Calculated properties

| Formula | Symmetry | System | Theory | Remark | Result | observed |
|---|---|---|---|---|---|---|
| alpha-Sn | - | - | DFT-r2SCAN | - | volume 35.4 Å³/atom | volume 34.19 Å³/atom (diffraction) |
| Pt₆AgIn | P4/mmm | +1% (110) biaxial strain | DFT-r2SCAN | - | lattice constant a 4.006 Å; lattice constant c 8.030 Å; density 17.96 g/cm³; mean distance to the nearest neighbour 2.803 Å; shortest distance from Ag to its first shell of neighbours 2.803 Å; longest distance from Ag to its first shell of neighbours 2.862 Å | - |
| HfO₂ | Pca2₁ | +1% (001) biaxial strain | PET-OMat-S (machine-learned potential) | - | energy relative to the unstrained cell 2.995 meV/atom; mean in-plane stress, positive in tension 4.144 GPa | - |
| InSbSe₂Te | R3m | - | PBE+D3(BJ) | doubtful: the gap is so narrow that the bands may be inverted | electron effective mass 0.20 m_e | - |
| MoVTe₄ | P6̄m2 | +1.5% (0001) biaxial strain | DFT-r2SCAN | - | density of states within about 0.2 eV of the Fermi level 0.171 states/eV per atom; spin polarisation near the Fermi level 54.96 %; largest spin moment on one atom 1.293 μB | - |
| Pr₂LaMn₅Ge | Imma | - | DFT-PBE | - | formation energy 0.18 eV/atom | - |
| LiCaN | Pnma | -2% (001) biaxial strain | HSE06@PBE | - | calculated band gap 2.59 eV | - |
| YNbO₄ | P4̄m2 | P = 4 GPa | DFT-r2SCAN | doubtful | electron effective mass 0.68 m_e | - |